First-principles data

Q: What does r2SCAN+rVV10 give for MgAl2TeSe3 (No. 1)?
A: The stiffness coefficient c24 is -4.8 GPa, the stiffness coefficient c25 is -1.5 GPa, the stiffness coefficient c26 is 0.4 GPa, the stiffness coefficient c34 is -3.1 GPa, the stiffness coefficient c35 is -3.7 GPa and the stiffness coefficient c36 is 0.2 GPa.

Task: estimate the r2SCAN+U result for RbNiCl3 (P63/mmc).
Answer: stiffness coefficient c11 36.7 GPa, stiffness coefficient c12 12.1 GPa, stiffness coefficient c13 6.9 GPa, stiffness coefficient c33 60.9 GPa and stiffness coefficient c44 1.5 GPa
In the lab, RbNiCl3 (P63/mmc) shows a C11 of 37.1 GPa (295 K, Brillouin scattering) and a C33 of 54.2 GPa (at room temperature, by Brillouin scattering).

Q: What does DFT-r2SCAN give for tau-manganese aluminum (No. 123)?
A: The stiffness coefficient c11 is 228 GPa, the stiffness coefficient c12 is 21.9 GPa, the stiffness coefficient c13 is 67.3 GPa, the stiffness coefficient c33 is 119 GPa, the stiffness coefficient c44 is 124 GPa and the stiffness coefficient c66 is 73.5 GPa.

Task: estimate the DFT-r2SCAN result for MgPtAu2O4 (No. 10).
Answer: stiffness coefficient c46 -3.0 GPa